Simulation summary

Formula & Space group & System & experiment & Method & Remark & Result \\
\hline
HfTi5Te18 & P1 & - & - & HSE12s & - & density of states within about 0.4 eV of the Fermi level 0.281 states/eV per atom \\
Ca2LaRh & Cmcm, no. 63 & Ru dopant on a Rh site (Ru_Rh), 1 in every 6 substituted & - & r2SCAN+rVV10 & - & density of states within about 0.4 eV of the Fermi level 0.702 states/eV per atom \\
Sc5SiS4 & I4/m, no. 87 & Ga dopant on a Si site (Ga_Si), 1 in every 4 substituted & - & PBEsol & - & density of states within about 0.4 eV of the Fermi level 0.396 states/eV per atom \\
Hf3Fe2Ni & P4/mmm, no. 123 & neutral Ni on the Fe site (Ni_Fe), 24-atom supercell & - & HSE12 & - & density of states within about 0.4 eV of the Fermi level 0.417 states/eV per atom \\
CoNi5S8 & F-43m, no. 216 & Se dopant on a S site (Se_S) (next to 4 Ni), 12.5% Se-doped & - & r²SCAN & - & density of states within about 0.4 eV of the Fermi level 0.549 states/eV per atom \\
Co9B2Ge4 & I-42m & neutral Co interstitial, 30-atom cell & - & PBEsol & - & density of states within about 0.4 eV of the Fermi level 0.950 states/eV per atom; spin polarisation near the Fermi level -30.06 %; net spin moment of the cell 9.396 μB; largest spin moment on one atom 0.933 μB \\
PdW15 & R-3m, no. 166 & two solute atoms near each other & - & r²SCAN & - & density of states within about 0.4 eV of the Fermi level 0.495 states/eV per atom \\
Ru2RhCo2Al5 & P1, no. 1 & Ni dopant on a Co site (Ni_Co) (14-fold site), 1 in every 6 substituted & - & PBEsol & - & density of states within about 0.4 eV of the Fermi level 0.469 states/eV per atom \\
VSiTe & P4/nmm & Se substituting for Te, 1 in 8 & - & LDA & - & density of states within about 0.4 eV of the Fermi level 0.623 states/eV per atom \\
Pt12Ni3Cu & P4/mmm, no. 123 & - & - & AM05 & - & density of states within about 0.4 eV of the Fermi level 1.364 states/eV per atom; spin polarisation near the Fermi level -21.70 %; largest spin moment on one atom 0.662 μB \\
CoSn2 & I4/mcm, no. 140 & Al dopant on a Co site (Al_Co), 1 in every 8 substituted & - & SOGGA11 & - & density of states within about 0.4 eV of the Fermi level 0.543 states/eV per atom \\
Ti5Ru8Al3 & P2/m, no. 10 & neutral Ru on the Al site (Ru_Al) (site 1 of 2), 32-atom supercell & - & HSE03 & - & density of states within about 0.4 eV of the Fermi level 0.349 states/eV per atom \\
Ca2Pd3Sb4 & I4/mmm, no. 139 & neutral Sb on the Pd site (Sb_Pd) (site 3 of 3), 36-atom supercell & - & r2SCAN+SOC & - & density of states within about 0.4 eV of the Fermi level 0.377 states/eV per atom \\
Mo3Co & Pm-3n, no. 223 & Fe dopant on a Co site (Fe_Co), 1 in every 8 substituted & - & LDA & - & density of states within about 0.4 eV of the Fermi level 1.194 states/eV per atom; spin polarisation near the Fermi level -7.32 %; net spin moment of the cell 8.145 μB; largest spin moment on one atom 1.571 μB \\
Ti2W3C2N3 & P3m1, no. 156 & O dopant on a C site (O_C) (next to 6 W), 1 in every 8 substituted & - & r²SCAN & - & density of states within about 0.4 eV of the Fermi level 0.401 states/eV per atom; spin polarisation near the Fermi level -7.15 %; net spin moment of the cell 4.641 μB; largest spin moment on one atom 0.416 μB \\
Pt2Co2SiGe & P4mm, no. 99 & - & - & rev-vdW-DF2 & - & density of states within about 0.4 eV of the Fermi level 0.977 states/eV per atom; spin polarisation near the Fermi level -23.08 %; largest spin moment on one atom 0.294 μB \\
VCoPtPd & I-4m2, no. 119 & neutral Pt on the Pd site (Pt_Pd), 32-atom supercell & - & r²SCAN & doubtful & density of states within about 0.4 eV of the Fermi level 0.669 states/eV per atom; spin polarisation near the Fermi level -53.92 %; net spin moment of the cell 2.353 μB; largest spin moment on one atom 1.881 μB \\
NiAs-type TiSe & P63/mmc, no. 194 & Mn dopant on a Ti site (Mn_Ti), 1 in every 18 substituted & - & PBEsol & doubtful: it relaxed to a cell whose proportions differ from the given one's by over 8% & density of states within about 0.4 eV of the Fermi level 0.641 states/eV per atom; spin polarisation near the Fermi level 0.73 %; net spin moment of the cell 3.043 μB; largest spin moment on one atom 3.404 μB \\
Mg3Cu8In & Cm, no. 8 & Li dopant on a Cu site (Li_Cu) (site 1 of 4), 1 in every 24 substituted & - & PBEsol & - & density of states within about 0.4 eV of the Fermi level 0.392 states/eV per atom \\
Co3B & Pnma, no. 62 & - & ordered moment = 1.116 μB (for Co, saturation magnetization) & SCAN+rVV10 & - & density of states within about 0.4 eV of the Fermi level 0.773 states/eV per atom; spin polarisation near the Fermi level -61.65 %; largest spin moment on one atom 1.478 μB \\
Zr2S3 & P-31c & Ti substituting for Zr (site 2 of 3), 1 in 16 & - & r2SCAN+SOC & - & density of states within about 0.4 eV of the Fermi level 0.442 states/eV per atom \\
Nb2CuAl3 & P63/mmc, no. 194 & Pd dopant on a Cu site (Pd_Cu), 8.33% Pd-doped & - & HSE06 & - & density of states within about 0.4 eV of the Fermi level 0.237 states/eV per atom \\
Pt2Cu3Al4 & P2/m, no. 10 & neutral vacancy on the Cu sublattice (V_Cu) (next to 5 Al, 2 Cu and 3 Pt), 36-atom supercell & - & PBEsol & - & density of states within about 0.4 eV of the Fermi level 0.367 states/eV per atom \\
Hf2TiGa2 & P4/mbm & Si substituting for Ga, 1 in 12 & - & PBEsol & - & density of states within about 0.4 eV of the Fermi level 0.979 states/eV per atom \\